When the Vac(Sc)⁰ defect in Sc2Pt8As (#123) (cell size N_atoms = 33) is calculated with PBEsol, the density of states within about 0.4 eV of the Fermi level is 0.556 states/eV per atom.
We ran r2SCAN on Tl2MnSnTe4 (100) (#121) (t_film = 12.6 Å) (remark: not the ground state) and found that its electron affinity is 4.5 eV.
When the Mn(Co) defect in SrVCoP2 (#119) (1/5 substitution) is calculated with r2SCAN+rVV10, the density of states within about 0.4 eV of the Fermi level is 0.594 states/eV per atom, the spin polarisation near the Fermi level is -6.21 %, the net spin moment of the cell is 12.96 μB and the largest spin moment on one atom is 3.204 μB.
We ran r2SCAN+SOC on the (001) surface of Ti2Nb3N5 (C2/m) (9.7 Å film) and found that its work function is 3.1 eV.
We ran PBEsol on ordered CdSe0.25Te0.5S0.25 (#6) (remark: doubtful: the gap is so narrow that the bands may be crossed or inverted) and found that its calculated band gap is 0.1 eV.
When a neutral Mo-on-Te antisite (site 1 of 3) in Mo4S5Te3 (Pm) (24-atom cell) is calculated with HSE06+D3(BJ), the calculated widest gap near the Fermi level is 0.622 eV, the calculated gap between filled and empty levels is 0.622 eV, the net spin moment of the cell is 2 μB and the largest spin moment on one atom is 2.121 μB.
We ran PBEsol on CsNa2TaS4 (#121) and found that its elastic constant C33 is 28.26 GPa, its elastic constant C44 is 6.08 GPa, its Poisson's ratio (Hill average) is 0.333, its longitudinal speed of sound in a polycrystal is 3.071 km/s, its transverse speed of sound in a polycrystal is 1.537 km/s and its elastic Debye temperature is 167.5 K.
When a neutral Cu vacancy (site 2 of 3) in AuCu5Zn2 (Pbam) (32-atom cell) is calculated with r2SCAN+SOC, the density of states within about 0.4 eV of the Fermi level is 0.281 states/eV per atom.
We ran optB86b-vdW on Mo3VS6Se2 (#156) and found that its density of states within about 0.4 eV of the Fermi level is 0.184 states/eV per atom, its spin polarisation near the Fermi level is -25.74 % and its largest spin moment on one atom is 0.771 μB.
When a neutral Pd-on-Ga antisite in MgPdGa (I4mm) (27-atom cell) is calculated with r2SCAN, the mean outward shift of the defect site's first shell of neighbours is -0.008 Å and the largest shift of a host atom is 0.287 Å.
When Ni2ZnSn3Pb (#8) is calculated with HISS, the volume is 20 Å³ per atom.
When CdPSe2S (#12) is calculated with r2SCAN+D3(BJ)-ATM (remark: doubtful), the hole mass (harmonic mean over directions) is 0.702 m_e.
We ran PBEsol on a neutral Sn vacancy in Ta3Sn (P4/mmm) (32-atom cell) and found that its density of states within about 0.4 eV of the Fermi level is 0.717 states/eV per atom.
We ran TM on BaHgAsF (100) (#129) (t_film = 6.7 Å) and found that its ionization potential is 3.4 eV.
When Pd3AuSn (001) (#15) (t_film = 4.6 Å) is calculated with r2SCAN, the mean distance to the nearest neighbour is 2.723 Å, the distance between the film's outermost nuclei is 2.608 Å and the shortest distance between two atoms is 2.700 Å.
We ran PBEsol+DMFT on the Ca(Mg) defect (site 2 of 2) in Mg2ZrFeRh4 (#123) (1/8 substitution) and found that its largest lasting moment of a d shell in the paramagnet is 2.990 μB and its largest instantaneous moment of a d shell is 3.112 μB.
We ran LDA on TiVMoCo (110) (#216) (t_film = 4.2 Å) and found that its work function is 4.6 eV.
We ran HSE06 on RuAsO4 (I41md) (remark: doubtful: the run may have ended in a false, metastable or unconverged electronic or spin state) and found that its density of states within about 0.4 eV of the Fermi level is 0.218 states/eV per atom.
When La6Co2Pd (#162) is calculated with PET-OMat-S (machine-learned potential), the energy of formation is -0.2 eV per atom.
We ran r2SCAN+rVV10 on FrNa2SbS4 (100) (#121) (t_film = 3.7 Å) and found that its surface energy is 0.3 J/m².
We ran vdW-DF3-opt1 on a (110)-oriented film of HfAuCuIn (around 9 angstroms thick, outermost copper swapped out for silver) and found that its calculated band gap is 0.0 eV.
We ran sX-LDA on a two-dimensional (2D) nanosheet of ditin trioxide (#148) (1 monolayer) and found that its calculated smallest direct gap is 3.864 eV.
We ran PBE0 on the N(O) defect (next to 3 Mg and 3 Zn) in ordered Mg0.25Zn0.75O (#11) (1/16 substitution) and found that its calculated widest gap near the Fermi level is 1.785 eV, its calculated gap between filled and empty levels is 0.000 eV, its net spin moment of the cell is 1 μB and its largest spin moment on one atom is 0.588 μB. In experiments on Mg0.25Zn0.75O (alloy, P63mc), the band gap is 3.83 eV (film, optical absorption).
When La2Sb (010) (#62) (t_film = 10.1 Å) is calculated with r2SCAN, the mean distance to the nearest neighbour is 3.273 Å, the distance between the film's outermost nuclei is 7.601 Å and the shortest distance between two atoms is 3.247 Å.
When AgCd2AlO4 (100) (#121) (t_film = 12.6 Å) is calculated with HSE06, the calculated band gap is 1.4 eV.
We ran r2SCAN+D3(BJ)-ATM on the Li(i)⁰ defect in ordered In0.25Al0.75P (#160) (cell size N_atoms = 32) and found that its calculated widest gap near the Fermi level is 1.512 eV and its calculated gap between filled and empty levels is 0.000 eV.
We ran r2SCAN on the Hf(Zr) defect in ZrAu2Al (#225) (1/8 substitution) and found that its density of states within about 0.4 eV of the Fermi level is 0.306 states/eV per atom.
We ran PBEsol on the Fe(Si) defect in wurtzite-derived zinc silicon nitride (dopant: Fe, 12.5%) and found that its net spin moment of the cell is 4 μB and its largest spin moment on one atom is 2.815 μB.
We ran r2SCAN on the Vac(Cu)⁰ defect (site 3 of 3) in RuCu3Al6 (#156) (cell size N_atoms = 30) and found that its density of states within about 0.4 eV of the Fermi level is 0.236 states/eV per atom.
We ran WC on SrAu3Si2 (100) (#12) (t_film = 21.9 Å) and found that its density of states within about 0.2 eV of the Fermi level is 0.338 states/eV per atom.
When the Vac(Ti)⁰ defect in Ti6N2O (#162) (cell size N_atoms = 27) is calculated with OFR2, the density of states within about 0.4 eV of the Fermi level is 0.724 states/eV per atom.
We ran PBEsol on the Nb(Co) defect in CsCl-type cobalt monosilicide (1/16 substitution) (remark: doubtful) and found that its substitution energy is 1.1 eV.